Calculated properties

At the GGA-PBEsol level, ZnScInO4 (space group R3m, rhombohedral) (+3% uniaxial strain parallel to [1-100]) shows a calculated lowest direct band-gap energy E_dir of 1.715 eV.
As measured, FeAs2 (Pnnm) has a band gap of 0.22 eV (298 K). At the GW (G0W0@PBE) level, FeAs2 (space group Pnnm) shows a calculated bandgap of 0.48 eV.
As measured, FeAl (Pm-3m) has a volume of 12.32 Å³/atom (diffraction). According to r²SCAN, B2 iron monoaluminide has a mean atomic volume of 11.6 A^3/atom.
At the GGA-PBEsol level, HgTlTe (space group Pnma) shows a formation energy per atom of -0.12 eV/atom.
At the PET-MAD-S 1.6 (machine-learned potential) level, Ti3Zr3C2N4 (space group Cm, monoclinic) (+3% uniaxial strain parallel to [010]) shows an elastic strain energy of 10.78 meV atom⁻¹ and a uniaxial stress (+ tensile, − compressive) of 10.39 GPa.
According to GGA-PBEsol, InNiCo (space group P3m1, trigonal) has a mass per unit volume of 9.692 g/cm³, an average nearest-neighbor distance of 2.532 Å, an a of 4.204 Å, a c-axis length of 5.205 Å and a mean distance d_avg of the 11 nearest atoms from the In site of 2.677 Å.
In the lab, unstrained InAs (zincblende, F-43m) shows a highest zone-centre phonon of 217.4 cm⁻¹ (300 K, polarized micro-Raman). At the GGA-PBE level, zincblende indium arsenide (space group F-43m, cubic) (-1% (001) biaxial strain) (remark: without LO-TO splitting) shows a maximum zone-center phonon frequency (no LO-TO splitting) of 203 cm^-1.
According to r²SCAN, FeNiN (space group P4/mmm) has a mean density of states in a window of roughly ±0.2 eV centred on EF of 0.589 states/eV per atom, a mean Fermi speed of 3.091 10⁵ m/s, a spin polarisation of the electronic states near the Fermi level of -22.04 % and a largest local spin magnetic moment μ_spin of 2.838 μ_B.
According to GGA-PBEsol, Fe2Hf (space group Fd-3m, cubic) has a mean atomic volume of 13.5 A^3/atom.
At the DFT-LDA level, Nb2VHfN4 (space group P2/m, monoclinic) shows a shortest Hf–neighbor distance in the first coordination shell of 2.158 Å and a largest Hf–ligand distance in the first coordination shell of 2.164 Å.
At the rigid-ion Morse (force field) level, ZrTiO4 (space group Cm) shows a mean atomic volume of 13.7 A^3/atom.
According to MACE-MPA-0 (machine-learned potential), AlInCu2O5 (space group P63/mmc, hexagonal) has a formation energy per atom of -1.55 eV/atom.